Co3Ni2Si10 in C2/m, (001) in-plane biaxial strain of -2.4% / DFT-PBE / unit-cell parameter a: 12.31 Å / b-axis length: 3.709 Å / lattice parameter c: 9.363 Å / ρ_calc: 5.035 g/cm³ / mean distance to the closest neighbouring atom: 2.290 Å / smallest first-neighbour distance of nickel: 2.299 Å
RuS4Ta in P21/c / DFT-r2SCAN / unit-cell parameter a: 5.933 Å / b-axis length: 5.819 Å / lattice parameter c: 5.865 Å / ρ_calc: 6.730 g/cm³ / mean distance to the closest neighbouring atom: 2.383 Å / conventional-cell β: 90.64 degrees
Hf4Al3 in P6/mmm / DFT-PBEsol / unit-cell parameter a: 5.310 Å / lattice parameter c: 5.352 Å / ρ_calc: 10.10 g/cm³ / mean distance to the closest neighbouring atom: 2.750 Å; vs expt.: a = 5.334, c = 5.429 Å (powder), density = 9.844 g/cm³ (X-ray)
CoCu in P3m1, (0001) in-plane biaxial strain of +1.5% / DFT-PBE / unit-cell parameter a: 2.548 Å / lattice parameter c: 12.45 Å / ρ_calc: 8.719 g/cm³ / mean distance to the closest neighbouring atom: 2.505 Å / smallest first-neighbour distance of cobalt: 2.420 Å / largest Co–ligand distance in the first coordination shell: 2.579 Å
HfMoSe4 in P-6m2, at 6 GPa / rev-vdW-DF2 / unit-cell parameter a: 3.402 Å / lattice parameter c: 12.14 Å / ρ_calc: 8.058 g/cm³ / mean distance to the closest neighbouring atom: 2.583 Å / average distance from the Hf site to its 6 nearest neighbors: 2.618 Å
NaNiO8Si3 in P-1 / PBE+U / unit-cell parameter a: 7.311 Å / b-axis length: 7.513 Å / lattice parameter c: 7.875 Å
Sn2Si3C5 in R3m / DFT-PBEsol / unit-cell parameter a: 3.274 Å / lattice parameter c: 40.38 Å / ρ_calc: 5.072 g/cm³ / mean distance to the closest neighbouring atom: 1.928 Å / smallest first-neighbour distance of silicon: 1.847 Å / largest Si–ligand distance in the first coordination shell: 1.983 Å
CuPdSn8 in C222, +2.4% strain applied along the [100] axis / DFT-PBE / unit-cell parameter a: 6.652 Å / b-axis length: 11.74 Å / lattice parameter c: 6.391 Å / ρ_calc: 7.448 g/cm³ / mean distance to the closest neighbouring atom: 2.813 Å / smallest first-neighbour distance of copper: 2.796 Å
Cd5HgTe6 in C2/m, at 3 GPa / DFT-PBE / unit-cell parameter a: 22.18 Å / b-axis length: 4.230 Å / lattice parameter c: 7.442 Å / ρ_calc: 7.648 g/cm³ / mean distance to the closest neighbouring atom: 2.897 Å / smallest first-neighbour distance of tellurium: 2.770 Å
Pb2SSe in R-3m, at 3 GPa / DFT-PBEsol / unit-cell parameter a: 4.179 Å / lattice parameter c: 20.45 Å / ρ_calc: 8.460 g/cm³ / mean distance to the closest neighbouring atom: 2.935 Å / smallest first-neighbour distance of sulfur: 2.915 Å / largest S–ligand distance in the first coordination shell: 2.915 Å
Cu3In3N2Bi2 in P4mm / DFT-PBEsol / unit-cell parameter a: 4.219 Å / lattice parameter c: 10.54 Å / ρ_calc: 8.686 g/cm³ / mean distance to the closest neighbouring atom: 2.286 Å
CoMo4Ru in R-3m / DFT-PBEsol / unit-cell parameter a: 3.687 Å / lattice parameter c: 24.32 Å / ρ_calc: 9.461 g/cm³ / mean distance to the closest neighbouring atom: 2.470 Å / smallest first-neighbour distance of molybdenum: 2.421 Å / largest Mo–ligand distance in the first coordination shell: 3.138 Å
cubic GeTe / DFT-PBEsol / unit-cell parameter a: 5.908 Å / ρ_calc: 6.449 g/cm³ / mean distance to the closest neighbouring atom: 2.954 Å; vs expt.: a = 6.01 Å (β, rock-salt, high-temperature phase, stable above 630-700 K), density = 6.16 g/cm³ (cubic, 298 K)
ZrPtS4 in P2/m / PBE+D3(BJ) / unit-cell parameter a: 5.625 Å / b-axis length: 3.608 Å / lattice parameter c: 5.825 Å / ρ_calc: 5.829 g/cm³ / mean distance to the closest neighbouring atom: 2.449 Å / conventional-cell β: 92.92 degrees
Cu4S4Ti in I-42m, at 10 GPa / DFT-PBEsol / unit-cell parameter a: 5.214 Å / lattice parameter c: 10.14 Å / ρ_calc: 5.184 g/cm³ / mean distance to the closest neighbouring atom: 2.205 Å / smallest first-neighbour distance of sulfur: 2.182 Å / largest S–ligand distance in the first coordination shell: 2.264 Å
ordered Sn0.25Ge0.25Si0.5O2 in Pmmm, (001) in-plane biaxial strain of +1% / DFT-PBEsol / unit-cell parameter a: 2.898 Å / b-axis length: 6.293 Å / lattice parameter c: 6.281 Å / ρ_calc: 5.443 g/cm³ / mean distance to the closest neighbouring atom: 1.846 Å / smallest first-neighbour distance of silicon: 1.760 Å